{"formula": "Al₃N₂P", "sg": "Imm2, No. 44", "case": "-0.8% biaxial strain in the (001) plane", "xc": "HSE06 hybrid DFT", "theoretical band gap [eV]": 0.38}
{"formula": "orthorhombic AgCNS", "case": "-1% biaxial strain in the (001) plane", "expt.": "unstrained AgCNS (C2/c): highest zone-centre phonon = 2150 cm⁻¹ (powder, Raman)", "xc": "DFT (PBEsol)", "remark": "without LO-TO splitting", "top optical phonon [cm⁻¹]": 2143}
{"formula": "CsLiGeF₆", "sg": "P312, No. 149", "case": "on the lattice of RbLiGeF6", "xc": "DFT (PBEsol)", "theoretical band gap [eV]": 6.19}
{"formula": "ZnHfO₃", "sg": "R3c, No. 161", "xc": "DFT (PBEsol)", "mean electron mass [electron masses]": 0.39}
{"formula": "Hf₂AlSi₂", "sg": "Immm, No. 71", "case": "-1.6% biaxial strain in the (010) plane", "xc": "r2SCAN meta-GGA", "remark": "without LO-TO splitting", "top optical phonon [cm⁻¹]": 455}
{"formula": "MoO₂I₂", "sg": "C2/c, No. 15", "case": "at 2 GPa", "xc": "r2SCAN+rVV10", "lattice constant a [Å]": 16.73, "lattice constant b [Å]": 3.887, "lattice constant c [Å]": 7.391, "density [g/cm³]": 5.410, "mean distance to the nearest neighbour [Å]": 2.144, "shortest distance from O to its first shell of neighbours [Å]": 1.730}
{"formula": "B3 MgTe", "expt.": "MgTe (P63mc): volume = 33.00 Å³/atom (diffraction)", "xc": "r2SCAN meta-GGA", "volume [Å³ per atom]": 33.7}
{"formula": "CdHgZn₂S₄", "sg": "Cm, No. 8", "case": "-1.5% uniaxial strain along [010]", "xc": "r2SCAN meta-GGA", "longest distance from S to its first shell of neighbours [Å]": 2.551, "mean transverse strain [%]": 0.473}
{"formula": "TiV₂Au", "sg": "F-43m, No. 216", "xc": "SevenNet-0 (machine-learned potential)", "lowest optical phonon at the zone centre (negative if imaginary) [cm⁻¹]": 69.92}
{"formula": "KLa₂NbO₆", "sg": "C2/m, No. 12", "case": "-2% biaxial strain in the (001) plane", "xc": "DFT (PBEsol)", "theoretical band gap [eV]": 3.71}
{"formula": "TaV2MoP4", "sg": "Pmm2", "xc": "HSE06 hybrid DFT", "theoretical band gap [eV]": 0.00}
{"formula": "TaNi₆Si₄", "sg": "P-6m2, No. 187", "xc": "DFT (PBEsol)", "energy of formation [eV per atom]": -0.60}